r²SCAN+U+rVV10 predicts that monoclinic Cr3O8P2 in No. 5 has a site magnetic moment (max.) of 3.13 μB, a μ_0M_s of 0.32 T and an energetic preference for ferromagnetism over the lowest-lying alternative ordering of -82 meV per magnetic atom.

DFT-r2SCAN gives trigonal LaO6OsTc in No. 149 a site magnetic moment (max.) of 1.62 μB and a μ_0M_s of 0.00 T.

DFT-r2SCAN predicts that triclinic AgF6Sn in No. 2 has a site magnetic moment (max.) of 0.62 μB, a μ_0M_s of 0.00 T and an energetic preference for ferromagnetism over the lowest-lying alternative ordering of -2 meV per magnetic atom.

In the lab, GdO4Ta (C2/c) shows a saturation moment per atom of 1.147 μB (powder, saturating magnetisation at 2 K and 9 T). DFT-PBE gives M'-GdO4Ta a site magnetic moment (max.) of 6.81 μB, a μ_0M_s of 0.00 T and an energetic preference for ferromagnetism over the lowest-lying alternative ordering of -2 meV per magnetic atom.